Computed values

crystal & space group & system & functional & remark & ionization potential [eV] & observed \\
\hline
trigonal In$_3$NPAs (11-20) & P3m1 & 6.0 Å film & r2SCAN+rVV10 & - & 5.22 & - \\
SrPSe$_3$ & - & ultrathin sheet & DFT (PBEsol) & - & 5.85 & - \\
zincblende ZnTe (110) & - & 6.6 Å film & HSE06 hybrid DFT & - & 5.78 & ionisation energy 5.76 eV ((110) face) \\
chalcopyrite CdGeAs$_2$ (110) & - & 6.3 Å film & DFT (PBE) & - & 4.98 & - \\
rutile GeO$_2$ (110) & - & 9.4 Å film & HSE06@PBE & - & 9.01 & - \\
Ga4AlPAs4 & Imm2 & (100) surface, 6.0 Å film & PBEsol+D3 & - & 5.17 & - \\
rhombohedral GaBSb$_2$ (11-20) & R3m & 8.0 Å film & DFT (PBE) & - & 4.58 & - \\
Ge2SSe & - & neutral Se-on-Ge antisite (next to 2 S and 1 Se) in a sheet, 32-atom cell & HSEsol & - & 4.59 & - \\
SnHfO3 & R-3 & sheet, 1 layer & r2SCAN+rVV10 & - & 5.86 & - \\
monoclinic GeSi$_2$N$_4$ (010) & P2$_1$/m & 5.9 Å film & DFT (PBEsol) & - & 6.23 & - \\
AlGa$_2$AsSb$_2$ & - & (010)-oriented slab, about 9 Å thick ({100} on the underlying tetragonal axes) & PW91 & - & 4.72 & - \\
SrZrO2 & R3m & (11-20) surface, 5.4 Å film & DFT (PBE) & - & 1.76 & - \\
rhombohedral AsSbSTe$_2$ & R3m & ultrathin sheet, 2 layers & PBE+D3 & doubtful & 4.59 & - \\
c-BN (110) & - & 6.4 Å film & DFT (PBEsol) & - & 6.58 & - \\
monoclinic SnSSe & Cm & ultrathin sheet, 1 layer & PBEsol+D3(BJ) & doubtful & 6.08 & - \\
V$_2$ClF$_2$Br$_3$ & - & ultrathin sheet & r2SCAN+rVV10 & doubtful & 6.60 & - \\